Ag4CuI4Br (I-4) by r2SCAN -> formation energy -0.31 eV/atom
Cd₅Rh₂ (Pbam) by r2SCAN -> formation energy -0.20 eV/atom
orthorhombic silicon diselenide (Ibam) by r2SCAN+D4 -> formation energy -0.50 eV/atom [experiment: formation enthalpy = -180 kJ/mol (298 K, thermochemical tables)]
Cu₆NaSe₄ (R3̄m) by r2SCAN+rVV10 -> formation energy -0.29 eV/atom
AlB₂Be₂ (I4/mmm) by r2SCAN -> formation energy -0.01 eV/atom
ClCuSe (C2/m) by r2SCAN+rVV10 -> formation energy -0.38 eV/atom
CuInHfS3 (Cmcm) by PBE -> formation energy -0.95 eV/atom
AgAuS (C2/m) by r2SCAN -> formation energy -0.14 eV/atom
SnBrCl (P21/c) by r2SCAN+rVV10 -> formation energy -1.03 eV/atom
BeClI (Pna2₁) by r2SCAN+rVV10 -> formation energy -1.13 eV/atom
CrLiNi₂O₄ (I4/mmm) by r2SCAN+U -> formation energy -1.79 eV/atom
Pt₂Si₂Sr (P4/nmm) by r2SCAN -> formation energy -0.97 eV/atom
Pb5Bi2O4F8 (I4/mmm) by r2SCAN+rVV10 -> formation energy -2.11 eV/atom
LiCu2AlP2 (P-4m2) by r2SCAN -> formation energy -0.39 eV/atom
As₂Li₅Na (R3̄m) by r2SCAN -> formation energy -0.75 eV/atom
Ca₁₀O₂₅V₆ (P6̄) by r2SCAN -> formation energy -3.09 eV/atom